{"formula": "Sr2SiS4", "sg": "P21/m", "xc": "r2SCAN meta-GGA", "computed band-gap energy [eV]": 3.40, "lab value": "optical gap = 4.35 eV (roughly, the onset of absorption, at an unstated temperature, by diffuse reflectance, on a powder)"}
{"formula": "BaZn2(AsO4)2", "sg": "P21/c", "xc": "r2SCAN meta-GGA", "computed band-gap energy [eV]": 3.88}
{"formula": "InSb3S6", "sg": "P21/m", "xc": "r²SCAN+rVV10", "computed band-gap energy [eV]": 0.71}
{"formula": "Cu3AsS4", "sg": "I-42m", "xc": "r2SCAN meta-GGA", "computed band-gap energy [eV]": 0.00, "lab value": "band gap = 1.2 eV"}